## RbBrF2 (space group R-3m, #166)
HISS results
V/N: 27 Å^3/atom

## L12 CrPt3 (space group Pm-3m, #221), biaxially strained by +1.5% in the (110) plane
r2SCAN results
V/N: 15 Å^3/atom
expt.: unstrained CrPt3 (Pm-3m): volume = 14.52 Å³/atom (diffraction)